DFT results

low-temperature triclinic iridium ditelluride / r2SCAN meta-GGA / length of lattice vector a 3.989 Å / cell parameter along the b axis 6.833 Å / c lattice constant 14.60 Å; vs experimental value: a = 3.955, b = 6.654, c = 14.434 Å (low-temperature triclinic stripe phase, 220 K, x-ray diffraction, on the paper's own axes)
MgPb$_{3}$S$_{2}$Se$_{2}$ in R3m / r2SCAN meta-GGA / length of lattice vector a 4.150 Å / c lattice constant 41.46 Å
AuNaTe in P6$_{3}$/mmc / r2SCAN meta-GGA / length of lattice vector a 4.662 Å / c lattice constant 8.465 Å; vs experimental value: a = 4.567, c = 8.483 Å (diffraction)
InPaRu$_{2}$ in I4/mmm, indium-site tin, -0.8% equibiaxial strain parallel to (001), Sn doping level 12.5% / DFT (PBEsol) / length of lattice vector a 4.630 Å / c lattice constant 6.741 Å / average distance from the dopant site to its 8 nearest neighbors 2.835 Å / ΔV$_{atom}$/V$_{atom}$ 0.581 %
tetragonal In2GaAlP4 in I-42m, Hg_{Al} center, 1/4 substitution / r2SCAN meta-GGA / length of lattice vector a 5.672 Å / c lattice constant 11.52 Å / average distance from the dopant site to its 4 nearest neighbors 2.536 Å / ΔV$_{atom}$/V$_{atom}$ 1.222 %
CGaHfTi in P$\bar{3}$m1, carbon-site silicon (next to 6 Ti), 1 of 8 replaced / r2SCAN meta-GGA / length of lattice vector a 3.233 Å / c lattice constant 13.64 Å / average distance from the dopant site to its 6 nearest neighbors 2.362 Å / ΔV$_{atom}$/V$_{atom}$ 3.166 %
Heusler AlFe$_{2}$Mn, aluminum-site platinum, 12.5% Pt substitution / DFT (PBEsol) (remark: not the ground state) / length of lattice vector a 5.619 Å / average distance from the dopant site to its 8 nearest neighbors 2.478 Å / ΔV$_{atom}$/V$_{atom}$ 1.012 %
Ni$_{7}$Ti$_{6}$ in R$\bar{3}$m / r2SCAN meta-GGA / length of lattice vector a 4.755 Å / c lattice constant 25.84 Å / ρ$_{calc}$ 6.873 g/cm³ / average nearest-neighbour interatomic distance 2.480 Å / smallest interatomic separation 2.357 Å